DFT results

rock-salt YSe (Fm-3m) by PET-OMAD-S (machine-learned potential) -> enthalpy of formation -1.86 eV per atom
InAlN$_2$ (P3m1, no. 156) by r²SCAN (remark: doubtful: it includes the strain energy of another functional's geometry) -> enthalpy of formation -0.73 eV per atom
2H-Ag, biaxially strained by -1.5% in the (0001) plane by SCC-DFTB (tight binding) -> softest optical mode frequency at q = 0 (negative if unstable) 38.99 cm^-1
NbMo3C2N2 (P3m1) by MACE-MPA-0 (machine-learned potential) -> c$_{44}$ 126.7 GPa, Poisson's ratio (Voigt–Reuss–Hill average) 0.324, longitudinal sound speed in the polycrystalline material 8.231 km/s, v$_t$ (polycrystal) 4.200 km/s, Θ$_D$ (elastic) 639.8 K
SnGe (R$\bar{3}$m, no. 166), biaxially strained by +1% in the (0001) plane by r²SCAN -> unit-cell parameter a 4.376 angstrom, length of lattice vector c 21.39 angstrom, volumetric mass density 5.372 g/cm³, avg. NN distance r$_{NN}$ 2.638 angstrom, shortest Sn–neighbor distance in the first coordination shell 2.652 angstrom, first-shell Sn bond distance (max.) 2.763 angstrom
InGaAlN$_3$ (P3m1, no. 156) by PET-MAD-S 1.6 (machine-learned potential) -> enthalpy of formation -0.73 eV per atom
SnSi$_3$ (R3m, no. 160) by CHGNet 0.3.0 (machine-learned potential) (remark: without LO-TO splitting) -> maximum zone-center phonon frequency (no LO-TO splitting) 320 cm^-1
NbRhCoAg (Pmmm, no. 47) by GGA-PBEsol -> near-Fermi-level density of states (DOS, window half-width ≈ 0.2 eV) 0.254 states/eV per atom, mean Fermi velocity ⟨v$_F$⟩ 3.707 10⁵ m/s
MgZnSe$_2$ (Cmmm, no. 65) by GGA-PBE -> enthalpy of formation -0.94 eV per atom
TaNbP2 (P-6m2) by GGA-PBE -> softest optical mode frequency at q = 0 (negative if unstable) 182.6 cm^-1
Mg$_2$Lu (P6$_3$/mmc, no. 194) by GGA-PBEsol -> enthalpy of formation 0.04 eV per atom
Hf$_3$ZrO$_8$ (Pmm2, no. 25) by GGA-PBEsol -> unit-cell parameter a 3.561 angstrom, unit-cell edge length b 7.121 angstrom, length of lattice vector c 5.142 angstrom, volumetric mass density 9.611 g/cm³, avg. NN distance r$_{NN}$ 2.061 angstrom, shortest O–neighbor distance in the first coordination shell 2.056 angstrom
MnRu$_2$NiAl$_4$ (Cmmm, no. 65) by SevenNet-l3i5 (machine-learned potential) (remark: without LO-TO splitting) -> maximum zone-center phonon frequency (no LO-TO splitting) 369 cm^-1
Sr$_4$Cd$_4$Pb$_3$Te$_3$ (Cm, no. 8), biaxially strained by -3% in the (001) plane by GGA-PBE -> near-Fermi-level density of states (DOS, window half-width ≈ 0.4 eV) 0.313 states/eV per atom, strain-induced change in total energy 7.908 meV atom⁻¹, ⟨σ$_∥$⟩ (tension positive) -1.242 GPa
ReMoTe$_4$, isolated sheet by GGA-PBE -> vacuum work function 4.36 eV
SnSi$_2$Ge$_3$ (P3m1, no. 156), +0.5% uniaxial strain parallel to [0001] by GGA-PBE -> calculated band gap 0.00 eV
FeAs (P6$_3$/mmc, no. 194) by GGA-PBEsol -> atomic volume 13.5 Å³/atom; vs expt.: FeAs (Pnma): volume 13.82 Å³/atom (diffraction)
TaRuRhAl (P4mm, no. 99) by GGA-PBEsol -> softest optical mode frequency at q = 0 (negative if unstable) 128.0 cm^-1
RuCoNi$_2$Si$_8$ (Cmmm, no. 65), biaxially strained by +2.25% in the (001) plane by GGA-PBE -> atomic volume 13.9 Å³/atom
Cd$_2$HgS$_2$Se (P3m1, no. 156), at 0.5 gigapascals by AM05 -> atomic volume 26.0 Å³/atom
B2 CoAl (Pm$\bar{3}$m, no. 221) by GGA-PBEsol -> near-Fermi-level density of states (DOS, window half-width ≈ 0.2 eV) 0.424 states/eV per atom, mean Fermi velocity ⟨v$_F$⟩ 3.223 10⁵ m/s, orientationally averaged unscreened plasma frequency 4.006 eV, mean ρ$_0$ × λ over crystal directions 17.18 10⁻¹⁶ Ω m², intraband plasma energy for polarisation parallel to the basal plane 4.066 eV, intraband plasma energy for polarisation parallel to the c axis 4.076 eV
Sr2AlNbO6 (P4/mmm), +1.5% uniaxial strain along [100], other dimensions held by r²SCAN -> calculated lowest direct bandgap 1.404 eV
BiAsSTe2, sheet by PBEsol+D3(BJ) (remark: doubtful) -> E$_{vac}$ − E$_{CBM}$ 4.21 eV
TaW$_2$MoSe$_8$ (Pmm2, no. 25), biaxially strained by -1% in the (010) plane by PBE+D3(BJ) -> atomic volume 19.8 Å³/atom